- Ta2Co3Ir (R-3m): PET-OMat-S (machine-learned potential) (remark: without LO-TO splitting) highest-frequency Γ mode without LO–TO splitting 350 cm-1
- orthorhombic Hf1 Ni4 Si4 Ti1 (Cmmm): MACE-MPA-0 (machine-learned potential) (remark: without LO-TO splitting) highest-frequency Γ mode without LO–TO splitting 482 cm-1
- B2 IrAl, at 8 gigapascals: vdW-DF-cx (remark: without LO-TO splitting) highest-frequency Γ mode without LO–TO splitting 312 cm-1
- C4H12Br4FeP (F-43m): SevenNet-l3i5+D3(BJ) (machine-learned potential) (remark: without LO-TO splitting) highest-frequency Γ mode without LO–TO splitting 3045 cm-1
- rhombohedral Sc2 Se1 Te2 (R-3m): rVV10 (remark: without LO-TO splitting) highest-frequency Γ mode without LO–TO splitting 252 cm-1
- UCdO4 (R-3m), +1.5% biaxial strain in the (0001) plane: DFT (r2SCAN) (remark: without LO-TO splitting) highest-frequency Γ mode without LO–TO splitting 666 cm-1
- tetragonal Au3 Cr1 Pt4 (I4/mmm): MACE-MPA-0 (machine-learned potential) (remark: without LO-TO splitting) highest-frequency Γ mode without LO–TO splitting 191 cm-1
- monoclinic F4 Rb1 Sb1 (C2): SevenNet-0 (machine-learned potential) (remark: without LO-TO splitting) highest-frequency Γ mode without LO–TO splitting 481 cm-1
- trigonal F2 Fr3 H1 (P-3m1): HSEsol (remark: without LO-TO splitting) highest-frequency Γ mode without LO–TO splitting 684 cm-1
- cubic Ge1 H6 Sr1 (Fm-3m): DFT-PBEsol (remark: without LO-TO splitting) highest-frequency Γ mode without LO–TO splitting 1918 cm-1
- monoclinic C2 F2 O4 Xe1 (C2/m), at 1.5 gigapascals: r2SCAN+D3(BJ) (remark: without LO-TO splitting) highest-frequency Γ mode without LO–TO splitting 2383 cm-1
- CBrN (P4/nmm), at 1.5 GPa: vdW-DF3-opt1 (remark: without LO-TO splitting) highest-frequency Γ mode without LO–TO splitting 2207 cm-1 [measured: CBrN (Pmmn) at ambient pressure: highest zone-centre phonon 2190 cm⁻¹ (polycrystal, 78 K, Raman)]